{"compound": "AsNZr₂", "space_group": "P4/mmm, #123", "method": "DFT-LDA", "atomic volume [A^3/atom]": 15.8}
{"compound": "AlCo₂Zr", "space_group": "Fm-3m, #225", "method": "GGA-PBEsol", "atomic volume [A^3/atom]": 13.5}
{"compound": "SrCrO4", "space_group": "Imma", "method": "CHGNet 0.3.0 (machine-learned potential)", "atomic volume [A^3/atom]": 16.3, "measured": "SrCrO4 (P21/c): volume = 14.26 Å³/atom (diffraction)"}
{"compound": "Al₃CuNb₂", "space_group": "P6₃/mmc, #194", "method": "r²SCAN", "atomic volume [A^3/atom]": 15.1}
{"compound": "AlNb₆Pt", "space_group": "Pm-3, #200", "method": "BEEF-vdW", "atomic volume [A^3/atom]": 17.5}
{"compound": "ZrTa2MoSi2", "space_group": "Fmm2", "method": "PET-OMAD-S (machine-learned potential)", "atomic volume [A^3/atom]": 16.1}
{"compound": "C₃HfTa₂V", "space_group": "P1, #1", "method": "SevenNet-l3i5 (machine-learned potential)", "atomic volume [A^3/atom]": 12.4}
{"compound": "TlCoCl3", "space_group": "P63/mmc", "method": "GGA-PBEsol", "atomic volume [A^3/atom]": 22.6}
{"compound": "Sc2SbSe", "space_group": "Pnma", "method": "GGA-PBEsol", "atomic volume [A^3/atom]": 22.5}
{"compound": "Cd₂HgTe₃", "space_group": "Cc, #9", "method": "GGA-PBEsol", "atomic volume [A^3/atom]": 34.3}
{"compound": "thallium hexafluoroarsenate", "space_group": "R-3, #148", "method": "r²SCAN", "atomic volume [A^3/atom]": 14.9}
{"compound": "Cr₂In₃O₁₂Sc", "space_group": "Amm2, #38", "method": "r²SCAN", "atomic volume [A^3/atom]": 12.2}
{"compound": "ordered Mg₀.₂₅Cd₀.₂₅Hg₀.₅Te₀.₁₂₅Se₀.₈₇₅", "space_group": "I4mm, #107", "method": "r²SCAN", "atomic volume [A^3/atom]": 23.6}
{"compound": "KSe₂Tl", "space_group": "I4/mcm, #140", "method": "r²SCAN+D3(BJ)-ATM", "atomic volume [A^3/atom]": 28.8}
{"compound": "TiFeCuAl", "space_group": "F-43m", "method": "GGA-PBEsol", "atomic volume [A^3/atom]": 12.6}
{"compound": "HfPtRuSi₂", "space_group": "I-4m2, #119", "method": "PET-OMat-S (machine-learned potential)", "atomic volume [A^3/atom]": 15.7}
{"compound": "Ga2PbBr6", "space_group": "R3", "method": "DFT-LDA", "atomic volume [A^3/atom]": 29.1}
{"compound": "ordered In₀.₈Ga₀.₂As", "space_group": "R3m, #160", "method": "r²SCAN", "atomic volume [A^3/atom]": 27.4}
{"compound": "NaHSe", "space_group": "Ama2", "method": "GGA-PBEsol", "atomic volume [A^3/atom]": 21.3}
{"compound": "Sb₂Zn", "space_group": "P2₁/c, #14", "method": "GGA-PBEsol", "atomic volume [A^3/atom]": 30.4}
{"compound": "AlGa₂HfZn₃", "space_group": "C2/m, #12", "method": "r²SCAN+SOC", "atomic volume [A^3/atom]": 17.7}
{"compound": "ordered PbSnS₁.₅Se₀.₅", "space_group": "R-3m, #166", "method": "DFT-LDA", "atomic volume [A^3/atom]": 24.4}
{"compound": "BiSb₃Ti₄", "space_group": "R3, #146", "method": "GGA-PBEsol", "atomic volume [A^3/atom]": 19.5}
{"compound": "O₆SSe₂Yb₆", "space_group": "P-31m, #162", "method": "GGA-PBEsol", "atomic volume [A^3/atom]": 15.6}
{"compound": "Al₃AuSi₂Y₃", "space_group": "P-62m, #189", "method": "r²SCAN+SOC", "atomic volume [A^3/atom]": 19.7}
{"compound": "Rb2Ag2CdHgSe4", "space_group": "C222", "method": "r²SCAN+rVV10", "atomic volume [A^3/atom]": 27.0}
{"compound": "GaIn₂Mg₅", "space_group": "I4/mmm, #139", "method": "GGA-PBEsol", "atomic volume [A^3/atom]": 21.3}
{"compound": "Co₂InNb₂", "space_group": "P4/mbm, #127", "method": "r²SCAN+rVV10", "atomic volume [A^3/atom]": 15.0}
{"compound": "Cl₆Cu₂Mo", "space_group": "R3, #146", "method": "rVV10", "atomic volume [A^3/atom]": 22.3}
{"compound": "Be6NiZn", "space_group": "R-3m", "method": "r²SCAN", "atomic volume [A^3/atom]": 8.9}
{"compound": "Sc6RuCo", "space_group": "I4/mmm", "method": "GGA-PBEsol", "atomic volume [A^3/atom]": 19.8}
{"compound": "GaBN2", "space_group": "P3m1", "method": "DFT-LDA", "atomic volume [A^3/atom]": 8.4}